Calculated properties

Crystal & Space group & Functional & Remark & Result & experiment \\
\hline
Sb2O2(SO4) & C2 & G0W0 from r²SCAN & - & theoretical excess of the least direct gap over the band gap by G0W0, before the exciton 0.40 eV & - \\
GaAlO3 & R3c & HSE06 & - & net moment 0.00 μB/atom & - \\
CsY2S3 & P-3m1 & r2SCAN & - & phonon-limited resistivity at 300 K along the best direction in r2SCAN 48.15 μΩ cm; ratio of the highest to the lowest resistivity by direction in r2SCAN 25.98; phonon-limited resistivity at 77 K by Ziman's formula in r2SCAN 11.48 μΩ cm; rise of the phonon-limited resistivity with temperature at 300 K in r2SCAN 0.362 % per K; Drude lifetime of the electrons at 300 K 7.8 fs; plasma energy in r2SCAN 2.97 eV & - \\
LiBeF3 (lithium trifluoroberyllate) & R3c & r²SCAN+rVV10 & without LO-TO splitting & top optical phonon 956 cm-1 & - \\
Hf2S & P63/mmc & phonons alone in PBEsol, at 300 K & - & mean free path of electrons at 300 K 5.5 nm & - \\
AuTe2I & Pmma & r²SCAN+rVV10 & - & volume 34.1 Å³/atom & volume 30.24 Å³/atom (diffraction) \\
SrIn4 & Imma & r2SCAN & - & width of the hyperbolic range of photon energy 0.00 eV; chroma C* 2; lightness L* 90; redness a* 0.00; yellowness b* 2; least plasma energy over polarisations 4.05 eV & - \\
YIr3BeSi & P-6m2 & r2SCAN & - & energy of formation -0.91 eV/atom & - \\
HfIrZn & Cmcm & r2SCAN & - & density 14.43 g/cm³; cohesive energy 5.81 eV/atom; states at Fermi level 0.332 per eV per atom & - \\
scheelite lithium lutetium fluoride & - & r2SCAN & - & share of the lattice thermal conductivity that is tunnelling between modes at 300 K by the Boltzmann equation in r2SCAN 8 %; ratio of the best direction's lattice thermal conductivity to the worst's at 300 K by the Boltzmann equation in r2SCAN 1.19; lattice thermal conductivity in its worst direction at 300 K by the Boltzmann equation in r2SCAN 5.01 W/(m K); mean width of the phonons, as a share of their frequency, in r2SCAN at 300 K 2.3 %; lattice thermal conductivity in its best direction at 300 K by the Boltzmann equation in r2SCAN 5.95 W/(m K); free path beyond which half of the heat is carried at 300 K by the Boltzmann equation in r2SCAN 42.3 nm & - \\
CsCu4SeS2 & P4/mmm & r2SCAN & - & volume 19.6 Å³/atom & - \\
YScCCl2 & P3m1 & HSE06+D3 & - & volume 19.2 Å³/atom & - \\